Calculated properties

delafossite ScCuO2 (R-3m, no. 166), +4.5% biaxial strain in (0001), no Poisson relaxation / GW (G0W0 from r2SCAN) / calculated band gap: 3.42 eV [measured: unstrained ScCuO2 (3-layer polytype, R-3m): optical gap 3.88 eV (powder, UV-vis absorption spectra)]
TiVFeCo (F-43m, no. 216), +0.8% isotropic strain within the (001) plane / DFT (PBEsol) / calculated band gap: 0.00 eV
Sc3TiN2 (P63/mmc, no. 194), at 6 GPa / hybrid DFT (HSE06) / calculated band gap: 0.00 eV
PbZnSSe (P63mc, no. 186) / B3PW91 / calculated band gap: 2.28 eV
Ca2AsN3 (Cmc21, no. 36) / DFT (PBEsol) / calculated band gap: 2.58 eV
ZnPbP2 (Aem2) / mBJ / calculated band gap: 0.28 eV
TiWS2Se2 (P-3m1, no. 164) / HSE03 / calculated band gap: 0.00 eV
FeCo4Pt (P6/mmm, no. 191), sheared by +4.5% between the [0001] and [11-20] axes / hybrid DFT (HSE06) / calculated band gap: 0.00 eV
Yb2AgAuIn4 (Amm2, no. 38), [010] axis strained uniaxially by -1.5% / DFT (LDA) (remark: 4f levels left out) / calculated band gap: 0.00 eV
Ti5Al11 (P4mm, no. 99), +3.6% uniaxial deformation along [110], cell otherwise fixed / hybrid DFT (HSE06) / calculated band gap: 0.00 eV
Ag4Ga4Se7Te (P3m1, no. 156) / rev-vdW-DF2 / calculated band gap: 0.00 eV
HfMo3V2N6 (P3m1, no. 156) / SG4 / calculated band gap: 0.00 eV